| compound | symmetry | case | method | remark | computed band gap [eV] | measured |
|---|---|---|---|---|---|---|
| Ag2BeS4Sn | I-42m, #121 | - | hybrid DFT (HSE06) | - | 1.51 | - |
| GaOZr3(100) | Cmcm, #63 | 5.2 Å film | hybrid DFT (HSE06) | - | 0.00 | - |
| F3InTl | I4/mmm, #139 | - | vdW-DF2 | - | 2.33 | - |
| LaSeTeTl(11-20) | R3m, #160 | 8.9 Å film | GW (G0W0 from r²SCAN) | - | 3.15 | - |
| As4Ga2In6P3Sb | Fmm2, #42 | - | DFT (r2SCAN) | - | 0.40 | - |
| YAuSi | P63mc | (11-20) surface, 6.4 Å film | HISS+SOC | - | 0.00 | - |
| CGaHf2(11-20) | P63/mmc, #194 | 4.9 Å film | DFT (r2SCAN) | - | 0.00 | - |
| CaCuSb(11-20) | P63/mmc, #194 | 4.4 Å film | HSE03+SOC | - | 1.43 | - |
| AuMn2N | R-3m, #166 | - | hybrid DFT (HSE06) | - | 0.00 | - |
| Bi2In2Sb2Te9 | C2/m | sheet, 1 layer | HSE06+D3(BJ) | - | 0.73 | - |
| AlO3Si(10-10) | P-31m, #162 | 8.2 Å film | HISS | - | 5.75 | - |
| Cr5Pd2V | P-4m2, #115 | - | hybrid DFT (HSE06) | - | 0.00 | - |
| delafossite AgAlO2 | R-3m | - | hybrid DFT (HSE06) | - | 2.83 | optical gap = 3.6 eV (powder, diffuse reflectance) |
| GaMg2Ru(10-10) | P63/mmc, #194 | 3.7 Å film | hybrid DFT (HSE06) | - | 0.00 | - |
| B2CaIr2 | - | (010) slab, about 9 Å thick, with Gd for the outermost Ca | HSE12s | - | 0.00 | - |
| YAu | P21/m | - | hybrid DFT (HSE06) | - | 0.00 | - |
| CaS2Y | P4/mmm, #123 | - | DFT (LDA) | - | 0.00 | - |
| AsLa4Te3 | R-3m, #166 | - | DFT (PBEsol) | - | 0.00 | - |
| Y7Pt2Se2 | Imm2 | (010) surface, 7.5 Å film | HSE12 | - | 0.00 | - |
| Br6LiNaPb2 | R3, #146 | - | DD-RSH-CAM | - | 4.66 | - |
| La3N6W2(101) | I4/mmm, #139 | 11.7 Å film | hybrid DFT (HSE06) | - | 0.00 | - |
| Bi3Ca4O14Sb | C2/m, #12 | - | SOGGA11 | - | 0.97 | - |
| InIrMgZr(110) | F-43m, #216 | 9.3 Å film | DFT (LDA) | - | 0.00 | - |
| CdCo2F6(11-20) | P-31m, #162 | 10.3 Å film | BLYP | - | 0.36 | - |
| MoPt4(100) | I4/m, #87 | 9.3 Å film | HISS | - | 0.00 | - |
| CdHg4SSe4(010) | Imm2, #44 | 4.3 Å film | HSE12s | - | 1.96 | - |
| MgF2 | Pbcn | (010) surface, 5.6 Å film | GW (G0W0 from PBEsol) | doubtful | 11.29 | bulk MgF2 (P42/mnm): band gap = 12.2 eV |
| C2NbTa(100) | P4/nmm, #129 | 4.7 Å film | hybrid DFT (HSE06) | - | 0.00 | - |
| Co2NbTa | P21/m, #11 | - | hybrid DFT (HSE06) | - | 0.00 | - |
| Ge3Hf4SiTi2 | Amm2, #38 | - | SCAN+rVV10 | - | 0.00 | - |
| Pb4SnSe2Te3 | Imm2 | - | r²SCAN+rVV10 | - | 0.54 | - |
| CoMgRuSi(110) | F-43m, #216 | 10.3 Å film | HISS | - | 0.00 | - |